First-principles data

| formula | symmetry | system | functional | remark | result | measured |
|---|---|---|---|---|---|---|
| MgCrAlO4 | Imma | - | HSE06 hybrid DFT | - | magnetic moment 0.43 μB per atom | - |
| BaLaNi2As2 | P-3m1, trigonal | Pb_{As}, 1 of 8 replaced | r2SCAN meta-GGA | - | lattice constant a 4.182 Å; lattice constant c 9.060 Å; mean distance from the doped site to its 3 nearest neighbours 2.638 Å; change in volume per atom 2.868 % | - |
| HfZrAs2S2 | C2, monoclinic | Ge_{As}, 1 of 10 replaced | r2SCAN meta-GGA | - | substitution energy 1.12 eV | - |
| Zr2Ga | P63/mmc | (10-10) surface, 16.7 Å film | r²SCAN-L | - | computed band gap 0.00 eV | bulk Zr2Ga (C16, I4/mcm): band gap 0 eV (a metal, no gap) |
| TiSn2PtSe8 | P3m1, trigonal | O_{i}^{×}, 36 atoms per supercell, pure elements as reference | DFT-LDA | doubtful: it includes the strain energy of another functional's geometry | formation energy -0.78 eV | - |
| Zr6NO | R32, rhombohedral | S_{O}, 1 of 4 replaced | r2SCAN meta-GGA | - | density of states within about 0.4 eV of the Fermi level 0.646 states/eV per atom | - |
| V3Ni2 | I4/mmm | (001) surface, 9.5 Å film | SCAN+rVV10 | - | computed band gap 0.00 eV | - |
| half-Heusler YbPtSb | - | N_{i}^{×}, 24 atoms per supercell, pure elements as reference | HSE06 hybrid DFT | doubtful: it includes the strain energy of another functional's geometry | formation energy 1.83 eV | - |
| Fe2Co2PtNi | P-3m1, trigonal | - | r²SCAN+rVV10 | doubtful: it includes the strain energy of another functional's geometry | formation energy -0.16 eV per atom | - |
| Ta7Mo | P2/m | neutral Mo-on-Ta antisite (site 2 of 4), 32-atom cell, Ta-rich | OFR2 | doubtful: it includes the strain energy of another functional's geometry | formation energy -0.04 eV | - |
| Nb5Se4 | I4/m | (101) surface, 12.9 Å film | HSEsol | - | computed band gap 0.00 eV | bulk Nb5Se4 (I4/m): band gap 0 eV (a metal, no gap) |
| (101)-oriented Ti3Nb2Ru5 surface | P4/mmm, tetragonal | film thickness 9.0 Å | DFT (PBEsol) | - | density of states within about 0.2 eV of the Fermi level 0.764 states/eV per atom | - |